Simulation summary

DFT-PBEsol gives 3R-silver gallium oxide(11$\bar{2}$0) surface (9.0 Å thick film) a surface energy of 1.03 J/m².

DFT-PBE gives cubic CaHfIrZn(110) surface (F$\bar{4}$3m) (4.7 Å thick film) a density of states within about 0.2 eV of the Fermi level of 0.980 states/eV per atom.

In experiments on PbSe (Fm-3m), the band gap is 0.27 eV (powder, diffuse reflectance). DFT-PBEsol gives clausthalite (lead selenide) a calculated band gap of 0.17 eV.

DFT-PBE predicts that FeB-type hafnium monosilicide(010) surface (3.8 Å thick film) has a surface energy of 1.95 J/m².

DFT-PBE gives a neutral Cu interstitial in Ba2HfO4 (I4/mmm) (35-atom cell) a largest shift of a host atom of 0.497 Å.

HSE06@PBE gives N-melilite (Y$_{2}$Si$_{3}$N$_{4}$O$_{3}$) a calculated smallest direct gap of 4.846 eV.

MACE-MPA-0 (machine-learned potential) predicts that orthorhombic TiMoSi$_{4}$(110) surface (F222) (6.0 Å thick film) has a surface energy of 2.35 J/m².

DFT-PBE predicts that Si3Ge5 (P-43m) has a highest zone-centre vibration of the computed cell of 390.2 cm⁻¹ and an energy of mixing from Si and Ge in the Fd-3m structure of 22.96 meV/atom.

DFT-PBE gives YScInN3 (Imm2) a mean electron mass of 0.40 electron masses.

WC gives an antimony atom occupying a silicon lattice site (Sb$_\text{Si}$) (site 1 of 2) in trigonal TiSiC$_{2}$ (P3m1) (1 in every 8 substituted) a calculated widest gap near the Fermi level of 1.055 eV and a calculated gap between filled and empty levels of 0.000 eV.

PET-OMat-S+D3(BJ) (machine-learned potential) gives a zinc atom occupying an aluminum lattice site (Zn$_\text{Al}$) in monoclinic ordered In$_{0.5}$Al$_{0.25}$Ga$_{0.25}$As$_{0.75}$Sb$_{0.25}$ (Pm) (1 in every 4 substituted) a substitution energy of 0.45 eV.

DFT-PBE gives a niobium atom occupying a hafnium lattice site (Nb$_\text{Hf}$) in tetragonal ordered Hf$_{0.5}$Ti$_{0.5}$O$_{2}$ (I$\bar{4}$m2) (1 in every 5 substituted) (remark: doubtful) a net spin moment of the cell of 0.001 μB and a largest spin moment on one atom of 0.000 μB.